In experiments on unstrained WS2 (P63/mmc), the band gap is 1.35 eV (indirect). WS2 (P63/mmc, no. 194) (-1% uniaxial strain along [11-20]) was studied in PBE+D3(BJ), where its computed Eg equals 0.9 eV. SiO2 (P3221, no. 154) (at 9 GPa) was studied in MACE-MPA-0 (machine-learned potential), where its H − H_rutile equals 35.76 meV per atom. Within GLLB-SC, Ge8S3Se4Te (Pm, no. 6) (+4.5% shear strain between [001] and [010]) is found to have a reciprocal of the direction-averaged inverse hole effective mass of 0.506 m_0. Within revPBE, rock-salt NaCl (Fm-3m) (+2% uniaxial strain along [001]) is found to have an energy difference ΔE with respect to the unstrained lattice of 0.438 meV per atom and a tension-positive uniaxial stress of 0.562 GPa. Experimentally, Sb4S3Se3 (alloy, Pnma) has a band gap of 1.33 eV (nanostructure, optical absorption). Within HSE06@PBE, Sb4S3Se3 (Pmc21, no. 26) (remark: doubtful: the step to a band edge, which was taken from another method's bands, may not hold here) is found to have a computed lowest direct band-gap energy E_dir of 1.412 eV. Within PET-OMat-S (machine-learned potential), Ba2TiSnO6 (Fm-3m) (at 2 GPa) is found to have a mean atomic volume of 14 A^3/atom. Within GGA-PBEsol, Ru3Ir2Co (P-3m1, no. 164) (+1.5% uniaxial strain along [0001]) is found to have an electronic density of states near the Fermi level (within about 0.2 eV) of 1.061 states/eV per atom, a spin polarization P close to the Fermi level of -8.56 %, a maximum local spin moment of 1.353 Bohr magnetons, an energy difference ΔE with respect to the unstrained lattice of 5.186 meV per atom and a tension-positive uniaxial stress of 8.585 GPa. Ta2O5 (Cmmm) (-1.6% biaxial strain in the (001) plane) was studied in PET-OMAD-S (machine-learned potential) (remark: without LO-TO splitting), where its highest phonon wavenumber at q = 0 (without LO–TO splitting) equals 903 cm-1.